DFT results

Crystal	Space group	Case	Functional	Remark	Result	experiment
trigonal Ga3NAs2	P3m1	-	PBEsol	-	lowest ω_opt(Γ) (< 0 if imaginary) 52.54 cm^-1	-
tetragonal NiAuSn	I4/mmm	-0.75% uniaxial strain parallel to [100]	LDA (VWN)	-	mean density of states in a window of roughly ±0.2 eV centred on E_F 0.664 states/eV per atom	-
SrGe2Cl6	C2/m	-	rVV10	-	m_e* 0.60 m_0	-
tetragonal NbW2Pd3	P4/mmm	-	HSE06	-	mean density of states in a window of roughly ±0.2 eV centred on E_F 0.519 states/eV per atom	-
hexagonal IrC	P63/mmc	-	r2SCAN	-	mean atomic volume 10.1 Å³ per atom	-
rhombohedral Cu2SnBr6	R-3	external pressure of 4 GPa	DD-RSH-CAM	-	calculated E_gap 2.67 eV	-
cubic Cs2AuCl	Fm-3m	-	HSE06	-	calculated E_g^dir 3.939 eV	-
TaSi2	P4/nmm	on the lattice of TaGe2	r2SCAN	-	average nearest-neighbor distance 2.637 Å; first-shell ⟨d⟩ at the Si site 2.725 Å	-
tetragonal ordered Cd0.8Hg0.2Se0.2Te0.8	I-4	+2.4% strain along the [110] axis, no transverse cell relaxation	HSE06	without LO-TO splitting	top zone-centre optical mode 162 cm^-1	-
AlB2-type yttrium diboride	-	-	HSE06	-	mean atomic volume 12.0 Å³ per atom	volume = 11.98 Å³/atom (diffraction)
cubic MgY3N	Pm-3m	+3% biaxial (001) strain at constant perpendicular cell length	HSE06	-	lowest ω_opt(Γ) (< 0 if imaginary) 115.2 cm^-1	-
tetragonal VGeP	I4mm	-	N12	-	mean atomic volume 12.7 Å³ per atom	-
Pb2Sn2Se2TeS	Cm	-	HSE06	doubtful	m_e* 0.14 m_0	-
tetragonal ordered Ge0.25Si0.75	I-42d	-	Tersoff (force field)	without LO-TO splitting	top zone-centre optical mode 526 cm^-1	Ge0.25Si0.75 (diamond-type random alloy, Fd-3m): highest zone-centre phonon = 502 cm⁻¹ (film, 300 K, Raman scattering)
Mg2ScPd2	C2/m	-	WC	-	mean density of states in a window of roughly ±0.2 eV centred on E_F 0.505 states/eV per atom	-
tetragonal In2AlNSb2	I-4m2	-	HSE06	-	mean atomic volume 25.4 Å³ per atom	-
TaWSe3Te	P3m1	-	r2SCAN+rVV10	-	a 3.430 Å; c 13.35 Å; volumetric mass density 8.906 g/cc; average nearest-neighbor distance 2.596 Å; shortest Se–neighbor distance in the first coordination shell 2.559 Å; largest Se–ligand distance in the first coordination shell 2.565 Å	-
NaC2O2	C2/m	-	DD-PBE0	-	calculated E_g^dir 5.933 eV	-
rhombohedral Al3BP4	R3m	-	PET-MAD-S 1.6 (machine-learned potential)	-	lowest ω_opt(Γ) (< 0 if imaginary) 92.21 cm^-1	-
monoclinic Ag2HgSiS3Te	Cm	-	r2SCAN	-	harmonic mean of the directional hole effective masses 0.744 m_0	-
trigonal B6Sb5P	P31m	-	r2SCAN	-	a 6.251 Å; c 5.963 Å; volumetric mass density 5.800 g/cc; average nearest-neighbor distance 2.133 Å; shortest P–neighbor distance in the first coordination shell 1.987 Å; largest P–ligand distance in the first coordination shell 2.001 Å	-
trigonal ordered Ge0.5SiSn0.5C	P3m1	shear strain of +5.4% between the [1-100] and [11-20] directions	r2SCAN+D3(BJ)	-	mean density of states in a window of roughly ±0.2 eV centred on E_F 0.121 states/eV per atom; elastic strain energy 10.66 meV per atom; shear stress 3.879 GPa	-
ZnTe	F-43m	+2.4% uniaxial strain along [001]	HSE06	-	calculated E_gap 2.15 eV	unstrained ZnTe (F-43m): band gap = 2.2 eV (approximate)
tetragonal CaPbSe2	P4/mmm	-	PBEsol	-	formation energy -1.29 eV/atom	-